ordered Al0.875In0.125N (Cmmm, #65) by PBE => volume 9 Å³/atom
perovskite sodium magnesium fluoride (Pnma, #62) by LDA => theoretical smallest direct gap 7.061 eV
MoTe2, sheet, +0.5% biaxial strain in its plane by HSE06 => theoretical band gap 1.7 eV
γ-silicon nitride (Fd-3m, #227), under biaxial strain of +0.8% in the (110) plane by r2SCAN => electron effective mass 0.38 m_e [expt.: Si3N4 (amorphous): electron mass = 0.5 m_e (film, approximate value)]
orthorhombic SZO (Pnma, #62), -1% axial strain in the [010] direction by LDA (remark: doubtful) => hole mass (harmonic mean over directions) 3.464 m_e
Ga2NP (P3m1, #156) by PET-MAD-S 1.6 (machine-learned potential) => volume 16 Å³/atom
ScSi2TaO8 (I-4m2, #119), -1% axial strain in the [001] direction by MACE-MPA-0+D3(BJ) (machine-learned potential) => energy relative to the unstrained cell 1.296 meV/atom, uniaxial stress, positive in tension -3.953 GPa
wurtzite indium nitride (P6_3mc, #186) by r2SCAN+D3(BJ) (remark: doubtful: the gap is so narrow that the bands may be crossed or inverted) => theoretical band gap 0.1 eV [expt.: band gap = 0.7 eV (photoluminescence)]
BaLiAgGeSe4 (I-4), +1% uniaxial strain along [001] by PBEsol => lowest optical phonon at the zone centre (negative if imaginary) 38.18 cm⁻¹
hexagonal gallium phosphide, under biaxial strain of +4.5% in the (11-20) plane by GFN1-xTB (tight binding) (remark: without LO-TO splitting) => highest zone-center phonon 289 cm-1 [expt.: unstrained GaP (F-43m): highest zone-centre phonon = 364.8 cm⁻¹ (far-infrared ellipsometry)]
19H-silicon carbide, +1.5% axial strain in the [0001] direction by GFN1-xTB (tight binding) => theoretical band gap 2.3 eV [expt.: unstrained SiC (phase not stated): band gap = 2.86 eV (single crystal, 300 K, optical absorption)]
ordered PbZr0.5Ti0.5O3 (P4/mmm, #123) by mBJ => hole mass (harmonic mean over directions) 0.540 m_e
Ta2O5 (Cmmm), +2% biaxial strain in the (100) plane, other dimensions held by PBE (remark: doubtful) => electron effective mass 0.43 m_e
lutetium tantalate (P2_1, #4) by PBE => volume 12 Å³/atom [expt.: LuTaO4 (P2/c): volume = 11.92 Å³/atom (diffraction)]
BiCrO3 (R32) by r2SCAN (remark: without LO-TO splitting) => highest zone-center phonon 618 cm-1
PtTe (R-3m, #166), (10-10) biaxial strain, ε∥ = -3.6%, ε⊥ = 0 by optB88-vdW => density of states within about 0.2 eV of the Fermi level 0.513 states/eV per atom, mean Fermi velocity 7.827 10⁵ m/s, energy relative to the unstrained cell 29.82 meV/atom, mean in-plane stress, positive in tension -6.078 GPa
MoSeTe (P6_3mc, #186) by HSE06@PBE => theoretical smallest direct gap 1.672 eV
PbCaHf2O6 (P4/mmm, #123) by LDA (remark: doubtful) => hole mass (harmonic mean over directions) 1.861 m_e
YSc3InN5 (R3m, #160) by PBEsol => volume 12 Å³/atom
In2Al3PSb4 (R3m), on the lattice of In2Ga3PSb4 by PW91 => theoretical band gap 0.0 eV
ordered SrZr0.5Ti0.5O3 (P4/mmm, #123), under an applied pressure of 3 GPa by PBEsol => theoretical band gap 2.4 eV
ordered Co2Ge0.25Si0.75 (Pm, #6) by PBEsol => density 8.315 g/cm³, mean distance to the nearest neighbour 2.293 Å, lattice constant a 4.845 Å, lattice constant b 3.690 Å, lattice constant c 7.019 Å, β of the conventional cell 90.14 °
CoNi2Cu2 (R3m) by vdW-DF (remark: doubtful: it includes the strain energy of another functional's geometry) => formation energy 0.1 eV/atom
SnSi5 (P3m1, #156) by GFN1-xTB (tight binding) => elastic constant C44 30.51 GPa